Simulation summary

Calculations on SSeTeZn3 (space group Cm) with PBE yield a mean electron mass of 0.10 m_e.

With HSE06, we obtain for the (11-20) surface of Si2GeSn (space group P3m1) (6.2 Å film, hydrogen-capped) a calculated band gap of 2.67 eV.

Calculations on the (110) surface of NiPdSi (space group F-43m) (7.8 Å film) with PBEsol yield a work function of 4.87 eV.

With PBEsol, we obtain for F2HK9Te3 (space group P-3m1) a density of 2.981 g/cm³, a mean distance to the nearest neighbour of 2.825 Å, a lattice constant a of 7.407 Å, a lattice constant c of 9.071 Å, a mean distance from F to its 6 nearest neighbours of 2.604 Å and a mean distance from H to its 6 nearest neighbours of 2.648 Å.

Calculations on AsCo2KSb (space group I4mm) with SevenNet-0 (machine-learned potential) yield an energy of formation of -0.30 eV/atom.

With PBE, we obtain for a neutral O vacancy (next to 1 Mg and 3 Zn) in MgZnO2 (space group P3m1) (36-atom cell, from the pure elements) a defect formation energy of 4.18 eV.

Calculations on the (110) surface plane of sphalerite (SZn) (9.5 Å film) with PBEsol yield an ionization energy of 6.02 eV. In the lab, it shows an ionisation energy of 7.5 eV ((110) face, photoemission).

Calculations on the (100) surface plane of stishovite (O2Si) (space group P42/mnm) (8.5 Å film) with PBE yield an electron affinity of 4.08 eV. Experimentally, O2Si (amorphous) has an electron affinity of 0.9 eV (300 K, approximate).

With PBE, we obtain for the GaInSb2(11-20) surface (space group P3m1) (8.9 Å film) an electron affinity of 3.59 eV.

Calculations on Sb substituting for Ge (site 2 of 2) in Ge3Si5 (space group Pmm2) (under +1.5% of biaxial strain in the (001) plane, 1 in 12) with PBEsol yield a substitution energy of 0.85 eV.

Calculations on the HfN3NbZr(11-20) surface (space group P3m1) (9.6 Å film) with r2SCAN yield a density of states within about 0.2 eV of the Fermi level of 0.392 states/eV per atom.

With SevenNet-l3i5 (machine-learned potential), we obtain for the neutral Ag vacancy (site 2 of 2) in Ag3Cu3Sn2 (space group Pmm2) (under -0.75% of biaxial strain in the (100) plane (on the ordered crystal's own axes), 32-atom cell, from the pure elements) (remark: doubtful: it relaxed to a cell whose proportions differ from the given one's by over 8%) a defect formation energy of -0.06 eV.